Computed values

HSE06 gives LiAg2SbSeS3 [P1] a calculated minimum direct energy gap of 1.67 eV.
r2SCAN gives hafnium titanate [P-1] an atomic volume of 10.8 Å³ per atom.
isotropic Eliashberg theory in r2SCAN predicts that Zr2Ta3C4O [R-3m] has an isotropic Migdal–Eliashberg critical temperature of 15.0 K.
r2SCAN+U predicts that W4SiO12 [C2/c] (temperature: 300) has a r2SCAN+U BTE 4ph share of heat-carrying phonon scattering at T = 300 K of 37.3 % and a thermal-conductivity-weighted median phonon mean free path Λ_50 at 300 K (Boltzmann transport, r2SCAN with Hubbard U) of 1.7 nm.
Meep, on r2SCAN with the gap of HSE06 gives ilmenite iron(II) titanate [R-3] a wire-grid polarisation extinction ratio for 193 nm light of 30.8 dB and a transmission of the wire grid at 193 nm of 29 %.
HSE06 predicts that bismuth vanadate [P21/c] (temperature: 300) has a lattice thermal conductivity along the most conductive direction at 300 K from the Boltzmann transport equation with HSE06 of 1.81 W/m-K, a directionally averaged lattice thermal conductivity κ_L of the isotopically pure crystal at 300 K from the HSE06 phonon BTE of 1.35 W/m-K, a fractional four-phonon scattering rate Γ_4/Γ_tot of heat-carrying phonons at 300 K from the HSE06 Boltzmann transport equation (BTE) of 17.5 %, a thermal-conductivity-weighted median phonon mean free path at 300 K from HSE06 BTE calculations of 5.8 nm, a κ_lat (a axis, 300 K, HSE06 BTE) of 1.11 W/m-K and a lattice thermal conductivity κ_b at 300 K from HSE06 BTE calculations of 1.15 W/m-K. Measurements on BiVO4 (C2/c) find a thermal conductivity of 1.74 W/(m K) (polycrystal, 96% dense, 295 K, laser flash diffusivity with DSC heat capacity).
r2SCAN predicts that Fe4Ge [R-3m] has a largest atomic magnetic moment of 2.70 μ_B, a saturation magnetic polarisation J_s of 1.97 T, an abs((N_↑ − N_↓)/(N_↑ + N_↓)) at E_F of 10 % and an energy change from FM to the most stable non-FM ordering of 117 meV per magnetic atom.
r2SCAN+rVV10 predicts that cubic spinel AgIn5S8(110) surface [F-43m] has a specific surface energy of 0.67 J m⁻².